{"formula": "Al5Cu7Hf", "sg": "Imm2, #44", "xc": "DFT-r2SCAN", "V/N [Å^3/atom]": 13.5}
{"formula": "CaAg2HfF8", "sg": "Pmmm", "xc": "DFT-r2SCAN", "V/N [Å^3/atom]": 13.8}
{"formula": "SnRbH3", "sg": "Pnma, #62", "xc": "DFT-r2SCAN", "V/N [Å^3/atom]": 21.0}
{"formula": "MoWV2", "sg": "P4/mmm, #123", "xc": "DFT-r2SCAN", "V/N [Å^3/atom]": 14.3}
{"formula": "AuAgF", "sg": "P3m1, #156", "xc": "DFT-r2SCAN", "V/N [Å^3/atom]": 14.9}
{"formula": "C14H14B2CuN2O8S4", "sg": "P-1, #2", "xc": "r²SCAN+rVV10", "V/N [Å^3/atom]": 10.7, "measured": "volume 11.39 Å³/atom (298 K, diffraction)"}
{"formula": "C15H18N4", "sg": "P-1, #2", "xc": "r²SCAN+rVV10", "V/N [Å^3/atom]": 8.5}
{"formula": "HfInBa2O6", "sg": "Fm-3m, #225", "xc": "DFT-r2SCAN", "V/N [Å^3/atom]": 14.9}
{"formula": "Pd3NiTi2ZrAs4", "sg": "Pm, #6", "xc": "DFT-r2SCAN", "V/N [Å^3/atom]": 16.8}
{"formula": "GaHf", "sg": "Pbcm, #57", "xc": "DFT-r2SCAN", "V/N [Å^3/atom]": 18.3, "measured": "volume 18.35 Å³/atom (diffraction)"}
{"formula": "Ir3MgY2Ge4", "sg": "P-4m2, #115", "xc": "DFT-r2SCAN", "V/N [Å^3/atom]": 18.3}
{"formula": "AuY2B2", "sg": "Cmmm, #65", "xc": "DFT-r2SCAN", "V/N [Å^3/atom]": 16.9}
{"formula": "MgCdCr4Se8", "sg": "F-43m", "xc": "DFT-r2SCAN", "V/N [Å^3/atom]": 22.3}
{"formula": "Nb3S", "sg": "I-42m, #121", "xc": "DFT-r2SCAN", "V/N [Å^3/atom]": 16.3}
{"formula": "In3Pt4Mg", "sg": "I4/mmm, #139", "xc": "DFT-r2SCAN", "V/N [Å^3/atom]": 17.2}
{"formula": "Y3ScPt12", "sg": "P4/mmm", "xc": "DFT-r2SCAN", "V/N [Å^3/atom]": 16.8}
{"formula": "InAu2Ba2", "sg": "C2/c, #15", "xc": "DFT-r2SCAN", "V/N [Å^3/atom]": 30.6}
{"formula": "Ni2Mn3VP6O24", "sg": "P1, #1", "xc": "r²SCAN+U", "V/N [Å^3/atom]": 11.7}
{"formula": "Al4CaSrO8", "sg": "Imm2, #44", "xc": "DFT-r2SCAN", "V/N [Å^3/atom]": 12.7}
{"formula": "cesium dibromoiodide", "sg": "R-3m, #166", "xc": "r²SCAN+rVV10", "V/N [Å^3/atom]": 59.2}
{"formula": "V2O3F", "sg": "Cmcm", "xc": "r²SCAN+U", "V/N [Å^3/atom]": 10.6}
{"formula": "VScSi", "sg": "P4/nmm, #129", "xc": "DFT-r2SCAN", "V/N [Å^3/atom]": 16.6}
{"formula": "PuRb3F7", "sg": "Cm, #8", "xc": "r²SCAN+U", "V/N [Å^3/atom]": 21.3}
{"formula": "Ba6N3IBr2", "sg": "P-3m1, #164", "xc": "r²SCAN+rVV10", "V/N [Å^3/atom]": 29.6}
{"formula": "AgTl2PSe4", "sg": "I-4, #82", "xc": "r²SCAN+rVV10", "V/N [Å^3/atom]": 27.8}
{"formula": "AlInSc2", "sg": "Cmmm, #65", "xc": "DFT-r2SCAN", "V/N [Å^3/atom]": 20.8}
{"formula": "Zn2La6Ca", "sg": "C2/m, #12", "xc": "DFT-r2SCAN", "V/N [Å^3/atom]": 32.7}
{"formula": "Ga4RuSr", "sg": "Pmma, #51", "xc": "DFT-r2SCAN", "V/N [Å^3/atom]": 19.6}
{"formula": "Al3Fe6Cr", "sg": "P2_1/m, #11", "xc": "DFT-r2SCAN", "V/N [Å^3/atom]": 12.5}
{"formula": "Hg3KRb2F12", "sg": "C2/m, #12", "xc": "DFT-r2SCAN", "V/N [Å^3/atom]": 18.8}
{"formula": "C20H14O2", "sg": "P-1", "xc": "r²SCAN+rVV10", "V/N [Å^3/atom]": 8.9}
{"formula": "Al3Rh2Mn", "sg": "P4/mmm, #123", "xc": "DFT-r2SCAN", "V/N [Å^3/atom]": 13.4}